Calculated properties

According to GGA-PBEsol, Ca2NH in Fd-3m has a mean atomic volume of 15.5 A^3/atom. In experiments on it, the volume is 16.28 Å³/atom (293 K, diffraction).
At the GGA-PBEsol level, Au₂Ca₃In₈Ir₂Sr in #8 shows a mean atomic volume of 22.9 A^3/atom.
At the r2SCAN+D3(BJ) level, KNa3H4 in Pm-3m shows a mean atomic volume of 15.8 A^3/atom.
According to LDA, KNbO3 in P4mm has a mean atomic volume of 12.4 A^3/atom. When it is measured, the volume is 12.98 Å³/atom (diffraction).
According to rVV10, AlCl₆In in #5 has a mean atomic volume of 24.7 A^3/atom.
According to GGA-PBEsol, Rb2Al2As2O in P-1 has a mean atomic volume of 23.7 A^3/atom.
According to r²SCAN, CeIn₃Y₂ in #123 (remark: doubtful) has a mean atomic volume of 27.2 A^3/atom.
According to r²SCAN, MnRh6In5 in Cmmm has a mean atomic volume of 16.1 A^3/atom.
According to r²SCAN, Al₂AsGa₄Sb₅ in #5 has a mean atomic volume of 27.9 A^3/atom.
According to r2SCAN+rVV10, Co₅Se₈ in #216 has a mean atomic volume of 17.8 A^3/atom.
According to r²SCAN, As₈HgMg₂Si₄Zn in #6 has a mean atomic volume of 23.4 A^3/atom.
At the PET-OMAD-S (machine-learned potential) level, Cu₂MgPdSc₄ in #166 shows a mean atomic volume of 18.0 A^3/atom.
According to HSE, Cs₂I₃K in #164 has a mean atomic volume of 54.7 A^3/atom.
At the r²SCAN level, Co₃Ge₂MoSi₂ in #1 shows a mean atomic volume of 12.5 A^3/atom.
According to SevenNet-0 (machine-learned potential), Cu₂NbNi₂Pt in #44 has a mean atomic volume of 12.8 A^3/atom.
At the GGA-PBEsol level, In₂NiSc₂Sn₄ in #65 shows a mean atomic volume of 21.6 A^3/atom.
At the AM05 level, Cu3VSe3S in R3m shows a mean atomic volume of 20.7 A^3/atom.
According to GGA-PBEsol, cobalt phosphosulphide (CoPS) in #14 has a mean atomic volume of 13.0 A^3/atom.
According to r²SCAN, Ca₂NNaSe in #123 has a mean atomic volume of 20.6 A^3/atom.
At the optB88-vdW level, barium fluosilicate (BaSiF₆) in #225 shows a mean atomic volume of 20.3 A^3/atom. In experiments on BaSiF6 (R-3m), the volume is 13.08 Å³/atom (diffraction).
According to r²SCAN, BiMoTi₄ in #12 has a mean atomic volume of 17.7 A^3/atom.
At the GGA-PBEsol level, LaMg₃ in #194 shows a mean atomic volume of 26.6 A^3/atom. Experiment gives LaMg3 (Fm-3m) a volume of 26.29 Å³/atom (diffraction).
At the PET-OMAD-S (machine-learned potential) level, Pt2Pd7 in P-62m shows a mean atomic volume of 14.8 A^3/atom.
At the r²SCAN level, LiZn7Ag6 in Amm2 shows a mean atomic volume of 15.2 A^3/atom.